Computed values

| Crystal | Symmetry | System | Theory | Remark | Result | experimental value |
|---|---|---|---|---|---|---|
| CsMg4SbAs2 | P4/mmm | -1% biaxial strain in the (100) plane | DSH | - | calculated minimum direct band gap 1.771 eV | - |
| YAuZn2Ge | I4mm | - | WC | - | volume 18.4 Å^3/atom | - |
| TiNi$_2$B$_4$ | Immm | - | PBEsol | doubtful | density of states N(E) averaged over approximately E$_F$ ± 0.2 eV 0.362 states/eV per atom | - |
| KAlSiO4 | I-4 | -0.5% biaxial strain in the (001) plane | PET-MAD-S 1.6 (machine-learned potential) | - | volume 15.2 Å^3/atom | unstrained KAlSiO4 (P63): volume 14.35 Å³/atom (diffraction) |
| Fe$_2$RuNi$_2$Cu | C2 | parallel (FM) spin order | PBEsol | - | density of states N(E) averaged over approximately E$_F$ ± 0.4 eV 1.091 states/eV per atom; spin polarization near the Fermi level -1.85 %; maximum spin magnetic moment on a single atom 2.350 Bohr magnetons | - |
| Nb$_3$CoBi | P2$_1$/m | - | LDA | - | density of states N(E) averaged over approximately E$_F$ ± 0.2 eV 0.792 states/eV per atom | - |
| CsNa$_2$TaSe$_3$S | Cm | - | LAK | - | calculated energy gap 2.57 eV | - |
| technetium hexafluoride (TcF$_6$) | R$\bar{3}$ | at 1 GPa | LDA | - | density of states N(E) averaged over approximately E$_F$ ± 0.2 eV 1.611 states/eV per atom | - |
| Sc4PdPt2Ga | R-3m | - | HSE06 | - | density of states N(E) averaged over approximately E$_F$ ± 0.2 eV 0.466 states/eV per atom | - |
| La$_2$Rh$_4$FeAs$_3$ | P$\bar{4}$m2 | - | HSE06 | doubtful: it includes the strain energy of another functional's geometry | formation enthalpy -1.09 eV atom⁻¹ | - |
| In6P4AsSb | P3m1 | -1% biaxial strain in the (0001) plane | GFN1-xTB (tight binding) | - | volume 27.5 Å^3/atom | - |
| As$_4$Se$_2$S$_3$ | C2/c | - | HSEsol | doubtful | optical constant k at λ = 589 nm 0.350 | - |
| Sc$_3$Hf$_2$TaIr$_6$ | Cmmm | - | MACE-MPA-0 (machine-learned potential) | - | volume 17.0 Å^3/atom | - |
| C$_4$H$_4$N$_8$ | P2$_1$/c | - | r²SCAN+D3(BJ) | - | conduction-band effective mass 1.65 m₀ | - |
| In2NAs | R3m | on the lattice of In2NSb | vdW-DF-cx | doubtful | ⟨v$_F$⟩ 3.761 10⁵ m/s | - |
| V$_3$CP | Cmcm | - | EV93 | - | density of states N(E) averaged over approximately E$_F$ ± 0.2 eV 0.738 states/eV per atom | - |
| CaAgTeF | P4/nmm | - | AM05 | doubtful | reciprocal of the direction-averaged inverse hole effective mass 0.419 m₀ | - |
| Ag$_4$Au$_4$Al | Cm | under biaxial strain of +2% in the (001) plane | r2SCAN | - | density of states N(E) averaged over approximately E$_F$ ± 0.2 eV 0.280 states/eV per atom; elastic strain energy 3.635 meV per atom; average of the two in-plane principal stresses (tension taken as positive) 1.487 GPa | - |
| Y2S2Se | Immm | - | HSE06 | - | calculated energy gap 2.70 eV | - |
| C16H6Cl2N4 | P21/c | at 3 GPa | HSE06+D3(BJ) | - | calculated minimum direct band gap 2.195 eV; reciprocal of the direction-averaged inverse hole effective mass 2.209 m₀ | - |
| ordered Cs$_{0.5}$K$_{0.5}$AuCl$_4$ | C2 | - | WC | - | reciprocal of the direction-averaged inverse hole effective mass 6.311 m₀ | - |
| In$_2$Al$_3$N$_3$P$_2$ | R3m | +1.5% [0001] uniaxial strain | PET-OMAD-S (machine-learned potential) | - | volume 15.9 Å^3/atom | - |
| α-quartz GeO2 | P3121 | -3% uniaxial strain along [0001] | PET-MAD-S 1.6 (machine-learned potential) | - | volume 13.5 Å^3/atom | unstrained GeO2 (P3121): volume 13.54 Å³/atom (298 K, diffraction) |
| SnPTe$_3$ | P2$_1$/m | - | r2SCAN | - | density of states N(E) averaged over approximately E$_F$ ± 0.2 eV 0.384 states/eV per atom | - |
| mu-Nb$_7$Ni$_6$ | - | at 10 GPa | r2SCAN | - | unit cell dimension a 4.831 Å; lattice parameter c 26.40 Å; density 9.359 g/cm^3; average nearest-neighbour interatomic distance 2.517 Å; minimum first-shell coordination distance d$_{min}$ of Ni 2.371 Å; longest Ni–neighbour distance in the first coordination sphere 2.955 Å | - |
| Au$_2$CoSn | Fm$\bar{3}$m | - | optB88-vdW+SOC | not the ground state; doubtful: it includes the strain energy of another functional's geometry | energy relative to the P4/mmm phase 35.08 meV per atom | - |
| HfFeRhIn | P-42m | - | HSE06 | - | calculated energy gap 0.00 eV | - |
| Rb$_2$MnI$_6$ | Fm$\bar{3}$m | - | SevenNet-l3i5 (machine-learned potential) | without LO-TO splitting | highest optical phonon frequency at Γ 184 cm⁻¹ | - |
| K$_2$CuTlF$_6$ | Fm$\bar{3}$m | - | r2SCAN | - | density 4.782 g/cm^3; average nearest-neighbour interatomic distance 2.243 Å; unit cell dimension a 8.614 Å; average K-site bond length (12 nearest neighbors) 3.049 Å | - |
| orthorhombic barium indate | - | under biaxial strain of +1% in the (001) plane | r2SCAN | - | elastic strain energy 1.752 meV per atom; average of the two in-plane principal stresses (tension taken as positive) 1.841 GPa | - |
| CH$_6$BF$_4$N$_3$ | R3m | at 2 GPa | rVV10 | - | softest optical mode frequency at q = 0 (negative if unstable) 53.23 cm⁻¹ | - |
| RbDyO2 | R-3m | - | PBEsol | - | formation enthalpy -2.72 eV atom⁻¹ | - |